Simulation summary

[GGA-PBEsol] InAlPSb [R3m], -2.4% biaxial strain in the (0001) plane: DOS near E_F (about ±0.2 eV) = 0.146 states/eV per atom, E(ε) − E(0) = 10.59 meV per atom, average in-plane stress (σ_xx + σ_yy)/2 (tensile > 0) = -2.484 GPa
[HSE] MoV2NbB4 [Amm2]: calculated E_g = 0.00 eV
[HSE06+D3(BJ)] NbOClBr2 [C2]: volume = 24.5 Å^3/atom
[GGA-PBEsol] ZnPtMg2 [P4/mmm] (remark: doubtful): mean Fermi velocity ⟨v_F⟩ = 10.48 10⁵ m/s
[HSEsol] CsCl-type CoZr (remark: not the ground state): DOS near E_F (about ±0.2 eV) = 0.366 states/eV per atom, spin polarization near the Fermi level = 44.59 %, max. atomic spin moment m_s = 1.713 μ_B
[PET-OMat-S (machine-learned potential)] ZnPd2Sc [P4/mmm]: volume = 16.2 Å^3/atom
[N12] GeSiO4 [Cmmm]: volume = 8.4 Å^3/atom
[r2SCAN+D3(BJ)] Mo2WNbSe8 [Pmm2]: a-axis length = 3.343 Å, unit-cell parameter b = 12.88 Å, c-axis length = 5.792 Å, density = 7.324 g cm⁻³, average nearest-neighbor distance = 2.535 Å
[vdW-DF-cx] Fr2AsCl5 [I4mm]: enthalpy of formation = -1.51 eV atom⁻¹
[r²SCAN] BeO [Pm-3n], at 5 GPa: volume = 8.2 Å^3/atom [expt.: BeO (P63mc) at ambient pressure: volume = 6.90 Å³/atom (diffraction)]
[LAK] Al3Ir3Ti2HfMg3 [Imm2] (remark: doubtful: it includes the strain energy of another functional's geometry): excess enthalpy over a mechanical mixture of F-43m MgTiIrAl and F-43m MgHfIrAl = 2.270 meV per atom
[MN12-SX] YZn3P3 [P63/mmc]: calculated E_g = 0.99 eV